Simulation summary

RuZnGa2 (P4/mmm)
functional: r2SCAN
remark: doubtful: it relaxed to a cell whose proportions differ from the given one's by over 8%
volume per atom: 14.0 Å³ per atom

VCuGa2 (P4/mmm)
functional: PET-OMAD-S (machine-learned potential)
volume per atom: 13.2 Å³ per atom

Ga2BSb3 (Imm2)
functional: PET-MAD-S 1.6 (machine-learned potential)
volume per atom: 24.8 Å³ per atom

SiO2 (C2221), +3% uniaxial strain along [001]
functional: r²SCAN+D3(BJ)
volume per atom: 14.8 Å³ per atom
measured: unstrained SiO2 (C2221): volume = 15.08 Å³/atom (diffraction)

Sr2CdAgIn2 (Cm)
functional: HSE12s
volume per atom: 29.1 Å³ per atom

LuZrZnCd (I4/mmm)
functional: HSE12s
volume per atom: 21.8 Å³ per atom

monoclinic BaBiO3 (C2/m)
functional: HSE06
volume per atom: 16.4 Å³ per atom
measured: volume = 16.51 Å³/atom (diffraction)

Ba3GaO (Pm-3m)
functional: SevenNet-l3i5 (machine-learned potential)
volume per atom: 33.4 Å³ per atom

ordered In0.75Al0.25As (R3m), +1.6% axial strain in the [11-20] direction
functional: HSE12s
volume per atom: 27.1 Å³ per atom

K2CdSiS4 (I-42m)
functional: PET-OMAD-S (machine-learned potential)
volume per atom: 23.4 Å³ per atom

MgPt4PdSb (P4/mmm)
functional: LDA
volume per atom: 16.3 Å³ per atom

RbCdSbBr3Cl3 (P1)
functional: SOGGA
volume per atom: 34.3 Å³ per atom

Pt2PdAl (P4/mbm)
functional: r²SCAN+SOC
volume per atom: 14.8 Å³ per atom

SrCaZnAs2 (Cmc21), under biaxial strain of +0.8% in the (100) plane
functional: PET-OMAD-S (machine-learned potential)
volume per atom: 24.6 Å³ per atom

TaTiSi2C4 (P3m1)
functional: BLYP
volume per atom: 12.6 Å³ per atom

MgAgSe2O6 (C2/m), +2.4% uniaxial strain along [100]
functional: r²SCAN-L
volume per atom: 14.9 Å³ per atom